Cs$_{2}$Ge$_{2}$Hg$_{3}$S$_{8}$ (space group P$\bar{1}$); GW (G0W0@r²SCAN); computed max. energy gap near E$_{F}$ 3.403 eV; computed energy of the lowest unoccupied state relative to the highest occupied state 3.403 eV
CaGe$_{2}$O$_{5}$ (space group Pbam); DD-r²SCANH; computed max. energy gap near E$_{F}$ 6.295 eV; computed energy of the lowest unoccupied state relative to the highest occupied state 6.295 eV
CdMg$_{2}$Te$_{4}$Zn (space group Cm), neutral Cd antisite on the Zn site, 32-atom cell; HSE06@PBE; computed max. energy gap near E$_{F}$ 2.169 eV; computed energy of the lowest unoccupied state relative to the highest occupied state 2.169 eV
Ba$_{2}$O$_{6}$SnTi (space group Fm$\bar{3}$m), neutral Ti self-interstitial, 40-atom cell; B3LYP (remark: doubtful); computed max. energy gap near E$_{F}$ 1.730 eV
Al$_{4}$In$_{2}$P$_{5}$Sb (space group P3m1), neutral Al-site vacancy (site 4 of 4), 36-atom cell; TASK (remark: doubtful: the moment doesn't fit the electron count, so bands are partly filled on this k-mesh); computed max. energy gap near E$_{F}$ 1.436 eV; computed energy of the lowest unoccupied state relative to the highest occupied state 0.000 eV
manganese silicon telluride (Mn$_{3}$Si$_{2}$Te$_{6}$) (space group P$\bar{3}$1c), neutral Te-site vacancy, 44-atom cell; r2SCAN (remark: not the ground state); computed max. energy gap near E$_{F}$ 0.279 eV; computed energy of the lowest unoccupied state relative to the highest occupied state 0.279 eV
Ni$_{4}$Sb$_{4}$TiZr$_{2}$ (space group I$\bar{4}$2m); LDA; computed max. energy gap near E$_{F}$ 0.482 eV; computed energy of the lowest unoccupied state relative to the highest occupied state 0.482 eV
CrMoO$_{7}$V (space group P$\bar{1}$), Mn at the Cr position, 1 in 4; HSE06; computed max. energy gap near E$_{F}$ 2.806 eV; computed energy of the lowest unoccupied state relative to the highest occupied state 2.806 eV; net spin magnetic moment per cell 13 Bohr magnetons; largest atomic spin magnetic moment 3.468 Bohr magnetons
Cd$_{3}$SSe$_{3}$Zn (space group Pm); r²SCAN0; computed max. energy gap near E$_{F}$ 2.535 eV; computed energy of the lowest unoccupied state relative to the highest occupied state 2.535 eV
Mg$_{3}$O$_{7}$Zn$_{4}$ (space group Imm2); RS-DDH; computed max. energy gap near E$_{F}$ 4.346 eV; computed energy of the lowest unoccupied state relative to the highest occupied state 4.346 eV
BBa$_{2}$BrO$_{3}$ (space group P$\bar{3}$m1); B1WC; computed max. energy gap near E$_{F}$ 4.909 eV; computed energy of the lowest unoccupied state relative to the highest occupied state 4.909 eV
beta-Ge3N4 (space group P63/m), Au substituting for Ge, 1 in 18; DSH; computed max. energy gap near E$_{F}$ 2.475 eV; computed energy of the lowest unoccupied state relative to the highest occupied state 2.475 eV; net spin magnetic moment per cell 1 Bohr magnetons; largest atomic spin magnetic moment 0.401 Bohr magnetons
Be2HgZnSe4 (space group Cm), As substituting for Se (next to 3 Be and 1 Zn), 4.17% As; HSE06; computed max. energy gap near E$_{F}$ 1.928 eV; computed energy of the lowest unoccupied state relative to the highest occupied state 0.000 eV
BiBr$_{6}$Li$_{2}$Na (space group R3), neutral Na-site vacancy, 40-atom cell; HSE06; computed max. energy gap near E$_{F}$ 4.122 eV; computed energy of the lowest unoccupied state relative to the highest occupied state 0.000 eV
BiK$_{2}$ScTe$_{4}$ (space group P2/m); HSE06; computed max. energy gap near E$_{F}$ 2.114 eV; computed energy of the lowest unoccupied state relative to the highest occupied state 2.114 eV
beryllium selenide (BeSe), freestanding sheet; vdW-DF-cx; computed max. energy gap near E$_{F}$ 3.100 eV; computed energy of the lowest unoccupied state relative to the highest occupied state 3.100 eV
BrClP$_{2}$Sr$_{4}$ (space group P2/m), neutral P-site vacancy (site 2 of 2), 32-atom cell; DD-RSH-CAM; computed max. energy gap near E$_{F}$ 1.193 eV; computed energy of the lowest unoccupied state relative to the highest occupied state 0.000 eV
AlCu$_{2}$InSSe$_{3}$ (space group P1), neutral Xe in an interstitial position, 40-atom cell; B3PW91; computed max. energy gap near E$_{F}$ 1.616 eV; computed energy of the lowest unoccupied state relative to the highest occupied state 1.616 eV
ordered ZnS$_{0.375}$Se$_{0.625}$ (space group R3m); HSE06; computed max. energy gap near E$_{F}$ 2.424 eV; computed energy of the lowest unoccupied state relative to the highest occupied state 2.424 eV
Li4Ca2MgSi2N6 (space group C2/m), Bi substituting for Si, 1 in 4; SCAN0 (remark: doubtful); computed max. energy gap near E$_{F}$ 2.492 eV
orthorhombic MgGeN2 (space group Pna21); DD-r²SCANH; computed max. energy gap near E$_{F}$ 4.938 eV; computed energy of the lowest unoccupied state relative to the highest occupied state 4.938 eV; vs lab value: MgGeN2 (Pna21): band gap 4.28 eV (film, optical transmittance)
AsF$_{6}$NaRb$_{2}$ (space group Fm$\bar{3}$m); HISS; computed max. energy gap near E$_{F}$ 6.686 eV; computed energy of the lowest unoccupied state relative to the highest occupied state 6.686 eV
AsP, Ge at the As position in a sheet, 25% Ge; HSEsol (remark: doubtful); computed max. energy gap near E$_{F}$ 0.799 eV; net spin magnetic moment per cell 0.500 Bohr magnetons; largest atomic spin magnetic moment 0.119 Bohr magnetons
As$_{2}$Ge$_{2}$Te$_{5}$ (space group P$\bar{3}$m1); LDA; computed max. energy gap near E$_{F}$ 0.281 eV; computed energy of the lowest unoccupied state relative to the highest occupied state 0.281 eV
Mo$_{3}$Se$_{4}$Te$_{4}$W (space group Pmm2), neutral Te-site vacancy (next to 3 Mo), 24-atom cell; HSE06; computed max. energy gap near E$_{F}$ 0.364 eV; computed energy of the lowest unoccupied state relative to the highest occupied state 0.364 eV
Al$_{2}$As$_{3}$Ga$_{4}$Sb$_{3}$ (space group P3m1); HSE06; computed max. energy gap near E$_{F}$ 0.366 eV; computed energy of the lowest unoccupied state relative to the highest occupied state 0.366 eV
copper(II) tantalate (CuTa$_{2}$O$_{6}$) (space group Imm2), Co at the Cu position, 1 in 4; PBEsol (remark: doubtful); computed max. energy gap near E$_{F}$ 0.817 eV; vs lab value: undoped CuTa2O6 (phase not stated): band gap 2.4 eV
potassium metathioborate (KBS$_{2}$) (space group R$\bar{3}$c); B3PW91; computed max. energy gap near E$_{F}$ 4.222 eV; computed energy of the lowest unoccupied state relative to the highest occupied state 4.222 eV
langasite-type Fe$_{3}$O$_{14}$SbSi$_{2}$Sr$_{3}$, Mn at the Fe position, 1 in 6; vdW-DF2 (remark: not the ground state; doubtful); computed max. energy gap near E$_{F}$ 0.771 eV
Mg$_{3}$Nb$_{6}$O$_{11}$ (space group P$\bar{3}$m1); HLE16; computed max. energy gap near E$_{F}$ 0.482 eV; computed energy of the lowest unoccupied state relative to the highest occupied state 0.482 eV
1T-platinum disulfide, vanadium at the Pt position, 11.1% V; r²SCANh (remark: doubtful: the moment doesn't fit the electron count, so bands are partly filled on this k-mesh); computed max. energy gap near E$_{F}$ 0.578 eV; computed energy of the lowest unoccupied state relative to the highest occupied state 0.000 eV; net spin magnetic moment per cell 2 Bohr magnetons; largest atomic spin magnetic moment 1.763 Bohr magnetons; vs lab value: undoped PtS2 (P-3m1): band gap 0.95 eV
BaH$_{2}$O$_{14}$P$_{4}$Si (space group P$\bar{1}$), Ge at the P position (site 2 of 2), 1 in 8; PBEsol; computed max. energy gap near E$_{F}$ 5.304 eV; computed energy of the lowest unoccupied state relative to the highest occupied state 0.000 eV